Li2Pb5 (P4/mbm) by DFT (PBEsol) => average volume per atom 26.1 Å^3/atom
Ga₂AlB₃N₆ (P3m1, trigonal) by r²SCAN+D3(BJ) => average DOS within approximately ±0.4 eV of the Fermi level 0.256 states/eV per atom
fluorite-type PtAl₂, (001) in-plane biaxial strain of +1% by PET-OMAD-S (machine-learned potential) => average volume per atom 17.2 Å^3/atom [experimental value: unstrained PtAl2 (Fm-3m): volume 17.20 Å³/atom (diffraction)]
Ba₂LaTaO₆ (Pmm2, orthorhombic) by DFT (PBEsol) => heat of formation -3.04 eV/atom
Ga4TeSe3 (P-3m1), P-3m1 order with 0% unlike pairs by r²SCAN+D3(BJ) => density 5.150 g/cc, mean distance to the closest neighbouring atom 2.470 Å, unit-cell parameter a 3.837 Å, c 32.55 Å
A15 Ti₃Sb, -3% uniaxial deformation along [110] by DFT (PBE) => average DOS within approximately ±0.2 eV of the Fermi level 1.631 states/eV per atom, strain energy E_s 2.865 meV atom⁻¹, uniaxial stress σ (positive in tension) -2.183 GPa
GeSi₂N₄ (Pm, monoclinic), (100) in-plane biaxial strain of -3% by RPBE (remark: doubtful) => hole eff. mass (directional harmonic avg.) 8.899 m0
Hf₃Ti₂Ga₃ (P6₃/mcm, hexagonal), (0001) in-plane biaxial strain of -1.2% by DFT (LDA) => average volume per atom 16.8 Å^3/atom